{"compound": "CaDyReH6", "space_group": "F-43m, no. 216", "method": "HSE06 hybrid DFT", "remark": "4f levels left out", "theoretical direct band gap [eV]": 3.09}
{"compound": "MoTe2", "space_group": "P6_3/mmc, no. 194", "method": "HSE06+D3", "theoretical direct band gap [eV]": 1.34, "theoretical band gap in the presence of spin-orbit coupling [eV]": 0.85, "theoretical density [g/cm^3]": 8.49, "energy above the lowest-energy combination of other phases [meV/atom]": -120, "experiment": "smallest direct gap = 1.03 eV (room-temperature photoluminescence), band gap = 1.0 eV (single crystal, resistivity versus temperature), density = 7.8 g/cm³ (2H (α))"}
{"compound": "RbNbS2", "space_group": "P6_3/mmc, no. 194", "method": "HSE06 hybrid DFT", "theoretical direct band gap [eV]": 1.52}
{"compound": "K2NaCl3", "space_group": "P-3m1, no. 164", "method": "HSE06 hybrid DFT", "theoretical direct band gap [eV]": 6.52}
{"compound": "YPaPoO6", "space_group": "Cmcm, no. 63", "method": "HSE06 hybrid DFT", "theoretical direct band gap [eV]": 3.86}
{"compound": "NaAlI4", "space_group": "I-4, no. 82", "method": "HSE06 hybrid DFT", "theoretical direct band gap [eV]": 4.80}
{"compound": "Be3AsP", "space_group": "I2_12_12_1, no. 24", "method": "HSE06 hybrid DFT", "theoretical direct band gap [eV]": 1.27}
{"compound": "chalcopyrite CdSiAs2", "space_group": "I-42d, no. 122", "method": "HSE06 hybrid DFT", "theoretical direct band gap [eV]": 1.51, "experiment": "band gap = 1.55 eV (chalcopyrite)"}
{"compound": "thortveitite-type Cd2As2O7", "method": "HSE06 hybrid DFT", "theoretical direct band gap [eV]": 4.18}
{"compound": "CuNb3O8", "space_group": "P21/c", "method": "HSE06 hybrid DFT", "theoretical direct band gap [eV]": 1.84, "experiment": "smallest direct gap = 1.45 eV (powder, optical absorption edge)"}
{"compound": "Li2VO3", "space_group": "C2/m, no. 12", "method": "r2SCAN meta-GGA", "theoretical direct band gap [eV]": 0.99}
{"compound": "RbKI2Br4", "space_group": "P2/m, no. 10", "method": "HSE06 hybrid DFT", "theoretical direct band gap [eV]": 2.72, "theoretical band gap in the presence of spin-orbit coupling [eV]": 2.51}
{"compound": "Ga3I2Br", "space_group": "Cm, no. 8", "method": "r2SCAN+rVV10", "theoretical direct band gap [eV]": 0.74}
{"compound": "InAl(BO3)2", "space_group": "R-3, no. 148", "method": "HSE06 hybrid DFT", "theoretical direct band gap [eV]": 6.10, "theoretical density [g/cm^3]": 4.73, "energy above the lowest-energy combination of other phases [meV/atom]": 7}
{"compound": "Li3GaAl2O6", "space_group": "C2/m, no. 12", "method": "HSE06 hybrid DFT", "theoretical direct band gap [eV]": 7.46}
{"compound": "Ba2TiO3(TeO3)", "space_group": "R3m, no. 160", "method": "HSE06 hybrid DFT", "theoretical direct band gap [eV]": 4.14, "theoretical density [g/cm^3]": 5.94, "energy above the lowest-energy combination of other phases [meV/atom]": 114}